{"compound": "BP", "space_group": "P6₃/mmc", "system": "+0.75% biaxial strain in the (0001) plane", "observed": "unstrained BP (F-43m): volume 11.77 Å³/atom (diffraction)", "method": "r²SCAN+rVV10", "volume [A^3/atom]": 17.8}
{"compound": "Co₂Ag₃Cu₂", "space_group": "C2/m", "method": "MACE-MPA-0 (machine-learned potential)", "volume [A^3/atom]": 14.5}
{"compound": "C18H12P4", "space_group": "P-1", "system": "at 1 GPa", "method": "rVV10", "volume [A^3/atom]": 11.6}
{"compound": "CoCuSb₃", "space_group": "P6₃mc", "method": "vdW-DF-C09", "volume [A^3/atom]": 20.4}
{"compound": "In2Al4N3As3", "space_group": "Cm", "method": "PBEsol", "volume [A^3/atom]": 17.4}
{"compound": "InGa₃Al₃As₇", "space_group": "R3m", "method": "r2SCAN", "volume [A^3/atom]": 23.6}
{"compound": "PtCu3", "space_group": "Pm-3m", "system": "-3% uniaxial strain along [110]", "method": "MEAM (force field)", "volume [A^3/atom]": 12.6}
{"compound": "Mg2ZnHgSSe3", "space_group": "Pm", "system": "at 1 GPa", "method": "PET-OMAD-S+D3(BJ) (machine-learned potential)", "volume [A^3/atom]": 23.7}
{"compound": "CoNiV₂Sb₄", "space_group": "P3̄m1", "method": "PBEsol", "volume [A^3/atom]": 17.8}
{"compound": "LiRuS₃", "space_group": "R3̄", "method": "r2SCAN", "volume [A^3/atom]": 17.3}
{"compound": "ordered MgTe₀.₂Se₀.₈", "space_group": "Immm", "method": "PBEsol", "volume [A^3/atom]": 21.3}
{"compound": "Ta5Mo", "space_group": "Cmmm", "system": "at 4 GPa", "method": "MACE-MPA-0 (machine-learned potential)", "volume [A^3/atom]": 17.5}
{"compound": "FePt2Ni6", "space_group": "C2/m", "method": "MACE-MPA-0 (machine-learned potential)", "volume [A^3/atom]": 12.3}
{"compound": "AuAgPd₂In", "space_group": "R3m", "method": "r2SCAN", "volume [A^3/atom]": 17.4}
{"compound": "AgCuIn", "space_group": "I4/mmm", "method": "LDA", "volume [A^3/atom]": 17.1}
{"compound": "RhCu", "space_group": "I41/amd", "method": "PBEsol", "volume [A^3/atom]": 12.7}